Computed values

compound & symmetry & system & theory & remark & result & observed \\
\hline
Au2NiZn & P4mm, no. 99 & - & PET-OMat-S (machine-learned potential) & - & mean atomic volume 15.1 Å³ per atom & - \\
ordered Ga0.75Al0.25Sb & Pm, no. 6 & Cd_Al defect, 1 out of 4 & DFT (PBEsol) & - & substitution energy E_sub 0.59 eV & - \\
Ag11NiSn4 & Pmm2, no. 25 & Au_Ag defect (site 1 of 7), 1 out of 22 & OFR2 & doubtful: it includes the strain energy of another functional's geometry & substitution energy E_sub -0.20 eV & - \\
Ni4P2Sr (001) surface & P4_2/mnm, no. 136 & slab thickness = 7.0 Å & DFT (r2SCAN) & - & average DOS within approximately ±0.2 eV of the Fermi level 0.911 states/eV per atom & - \\
BaSnZn & P6_3/mmc, no. 194 & Al_Zn defect, 1 out of 8 & DFT (PBEsol) & - & average DOS within approximately ±0.4 eV of the Fermi level 0.434 states/eV per atom & - \\
Al2C2TaZr3 & Cm, no. 8 & - & SevenNet-0 (machine-learned potential) & - & shear sound speed (polycrystalline) 2.702 km s⁻¹; Debye temperature (elastic) 352.4 K & - \\
TiSi3O8 & P3 & neutral O vacancy (site 4 of 4), 36-atom cell, from the pure elements & DFT (r2SCAN) & - & E_f 5.73 eV & - \\
α-MoNiO4 & - & Mg_Ni defect (site 1 of 2), 1 out of 4 & DFT (r2SCAN) & - & calculated largest gap near E_F 2.361 eV; calculated HOMO-LUMO energy gap ΔE_HL 2.361 eV & undoped MoNiO4 (monoclinic alpha-MoNiO4, C2/m): band gap 2.35 eV (powder, UV-Vis absorption) \\
Cd3MgO8Sn2 & Imm2, no. 44 & Sb_Sn defect, 1 out of 4 & DFT (LDA) & doubtful: it includes the strain energy of another functional's geometry & substitution energy E_sub 1.25 eV & - \\
Cu2Sn3 & P6_3/mmc, no. 194 & - & DFT (r2SCAN) & - & ΔH_f 0.07 eV per atom & - \\
MnO2Rb & P-1, no. 2 & neutral V_Rb defect (7-fold site), periodic cell with 24 atoms & r²SCAN+rVV10 & not the ground state & total spin moment per cell 23 μ_B; largest on-site spin moment 3.346 μ_B & - \\
Ca3RhSr & R-3m, no. 166 & Zr_Ca defect, 1 out of 21 & DFT (r2SCAN) & - & average DOS within approximately ±0.4 eV of the Fermi level 0.723 states/eV per atom & - \\